* Sr2MnRePb4 (space group I-4m2): PET-OMat-S (machine-learned potential) (remark: doubtful: it relaxed to a cell whose proportions differ from the given one's by over 8%) atomic volume 29.7 Å3/atom
* Ti2N2O (space group Cmc21): DFT (PBEsol) atomic volume 16.2 Å3/atom
* LaAsTe₃ (space group P2₁/m, #11), under uniaxial strain of +3% in the [100] direction: DFT (PBE) atomic volume 31.8 Å3/atom
* Na₂ThN₂ (space group P3̄, #147), at a pressure of 6 GPa: DFT (PBEsol) atomic volume 14.6 Å3/atom
* Si₃Ge₅ (space group P4̄3m, #215): MACE-MPA-0 (machine-learned potential) atomic volume 22.0 Å3/atom
* Ge3Si (space group P-3m1), +1% biaxial strain in the (11-20) plane: GFN1-xTB (tight binding) atomic volume 24.1 Å3/atom
* AlB₂P₃ (space group Fmm2, #42): DFT (LDA) atomic volume 18.2 Å3/atom
* AuOH (space group Fddd): DFT (PBE) atomic volume 11.6 Å3/atom
* In₄SeS₃ (space group P3̄m1, #164), +1% equibiaxial strain in (0001): r²SCAN+D3(BJ) atomic volume 27.6 Å3/atom
* VPtNi (space group C2/c), +2.4% biaxial strain in the (001) plane: DFT (PBEsol) atomic volume 13.1 Å3/atom
* WMo₃Se₄Te₄ (space group P3m1, #156): rVV10 atomic volume 23.8 Å3/atom
* PbSnSSe (space group Amm2, #38): rev-vdW-DF2 atomic volume 26.5 Å3/atom
* Cr3Co3Ir2 (space group P-6m2): DFT (LDA) atomic volume 11.1 Å3/atom
* skippenite (Bi₂Se₂Te), under uniaxial strain of +1.6% in the [112̄0] direction: DFT (LDA) atomic volume 29.2 Å3/atom; vs experimental value: unstrained Bi2Se2Te (R-3m): volume = 29.43 Å³/atom (diffraction)
* InGa2AlO6 (space group Cm), +1% biaxial strain in the (100) plane: SevenNet-l3i5 (machine-learned potential) atomic volume 11.7 Å3/atom
* RhIrAl₂ (space group P4/mmm, #123): DFT (r2SCAN) atomic volume 13.3 Å3/atom